Computed values

tetragonal CSi7 (#121) by PET-MAD-S 1.6 (machine-learned potential) → shear modulus (Hill average) 72.20 GPa, Young's modulus (Hill average) 176.9 GPa, elastic constant C11 178.3 GPa, elastic constant C12 70.15 GPa, elastic constant C13 72.69 GPa, elastic constant C33 178.0 GPa
YCu4Al8 (I4/mmm), +1.5% uniaxial strain along [110] by PBE → mean transverse strain -0.319 %
orthorhombic TiWHf2O8 (#65) by PBEsol (remark: doubtful: it includes the strain energy of another functional's geometry) → energy of formation -3.0 eV per atom
orthorhombic TiHfSrBaO6 (#25), -4.5% biaxial strain in the (001) plane, other dimensions held by LDA → lowest optical phonon at the zone centre (negative if imaginary) -112.2 cm⁻¹, mean electronic relative permittivity 5.185, long-wavelength refractive index (mean over directions) 2.277
orthorhombic SnPbS3 (#62) by PBE → energy of formation -0.4 eV per atom
orthorhombic As2O5 (#43), -1.2% biaxial strain in the (100) plane by PBEsol → longest distance from As to its first shell of neighbours 1.778 Å, strain normal to the (100) plane 0.950 %
InGaN2 (P-4m2), -2% biaxial strain in the (001) plane by GW (G₀W₀@PBE) → theoretical smallest direct gap 0.722 eV [experiment: In0.5Ga0.5N (alloy, wurtzite, P63mc): band gap 1.75 eV (film, 295 K, optical absorption)]
ReMoS4, two-dimensional (2D) nanosheet by PBE → lattice constant a 3.136 Å, lattice constant b 5.558 Å, mean distance to the nearest neighbour 2.395 Å, height between the outermost atoms 3.276 Å, shortest distance from S to its first shell of neighbours 2.379 Å, longest distance from S to its first shell of neighbours 2.466 Å